First-principles data

AgGaZr (P63/mmc, no. 194), on the lattice of ZrCuGa
functional: GGA-PBEsol
mean density of states in a window of roughly ±0.2 eV centred on EF: 0.753 states/eV per atom

CoNiRu4Ta2 (P4/mmm, no. 123)
functional: HSE06
mean density of states in a window of roughly ±0.2 eV centred on EF: 0.601 states/eV per atom

CHfSiTi (Pm, no. 6), +2% biaxial strain in the (100) plane
functional: GGA-PBEsol
mean density of states in a window of roughly ±0.2 eV centred on EF: 0.401 states/eV per atom
total energy per atom referenced to zero strain: 10.68 meV/atom
average in-plane normal stress (+ tensile, − compressive): 6.044 GPa

V5RuSi2 (P-4m2)
functional: LDA
mean density of states in a window of roughly ±0.2 eV centred on EF: 0.531 states/eV per atom

AgCO3 (R-3c, no. 167), +3% biaxial strain in the (0001) plane
functional: SCAN
mean density of states in a window of roughly ±0.2 eV centred on EF: 0.471 states/eV per atom

iron monoaluminide (Pm-3m, no. 221)
functional: PBEsol+SOC
mean density of states in a window of roughly ±0.2 eV centred on EF: 1.129 states/eV per atom
maximum spin magnetic moment on a single atom: 0.695 μ_B
magnitude of the largest atomic orbital magnetic moment: 0.043 μ_B
energy relative to the Pnma phase: -94.48 meV/atom
measured: ordered moment = 0 μB (for Fe)

Al3Hf3Hg2Ir (P-62m, no. 189), at 12 GPa
functional: LDA
mean density of states in a window of roughly ±0.2 eV centred on EF: 0.333 states/eV per atom

GeIn4S3 (I4/mmm, no. 139), at 2 GPa
functional: HSE06
mean density of states in a window of roughly ±0.2 eV centred on EF: 0.220 states/eV per atom

GeRu3Si2Ti3 (P-6, no. 174)
functional: r²SCAN
mean density of states in a window of roughly ±0.2 eV centred on EF: 0.588 states/eV per atom

PtRe2Se2Te4 (P-6m2, no. 187)
functional: vdW-DF
mean density of states in a window of roughly ±0.2 eV centred on EF: 0.873 states/eV per atom
maximum spin magnetic moment on a single atom: 0.000 μ_B

N4TaZr4 (I4/m, no. 87)
functional: vdW-DF-cx
mean density of states in a window of roughly ±0.2 eV centred on EF: 0.323 states/eV per atom

Sc3Sn (Pm-3m, no. 221)
functional: WC
mean density of states in a window of roughly ±0.2 eV centred on EF: 1.948 states/eV per atom
⟨vF⟩: 1.968 10⁵ m/s
isotropic shear modulus μ (Hill approximation): 33.33 GPa
Hill Young's modulus EH: 86.30 GPa
second-order elastic constant C11: 99.17 GPa
second-order elastic constant C12: 55.53 GPa

Fe4Ga3Zn (R-3m, no. 166), -1.6% uniaxial strain along [1-100]
functional: GGA-PBEsol
mean density of states in a window of roughly ±0.2 eV centred on EF: 1.182 states/eV per atom
spin polarization around the Fermi energy: -74.35 %
maximum spin magnetic moment on a single atom: 1.297 μ_B
total energy per atom referenced to zero strain: 1.886 meV/atom
uniaxial stress (tension positive): -3.330 GPa

Al2Cd3Sr (P6/mmm, no. 191)
functional: LDA
mean density of states in a window of roughly ±0.2 eV centred on EF: 0.367 states/eV per atom

CoSnZr (P-62m, no. 189)
functional: LDA
remark: doubtful: the average over energy may be far from the value at the Fermi level itself, and can even change the other way
mean density of states in a window of roughly ±0.2 eV centred on EF: 0.354 states/eV per atom

distrontium nitride (R-3m, no. 166)
functional: optB88-vdW
mean density of states in a window of roughly ±0.2 eV centred on EF: 0.327 states/eV per atom
⟨vF⟩: 4.605 10⁵ m/s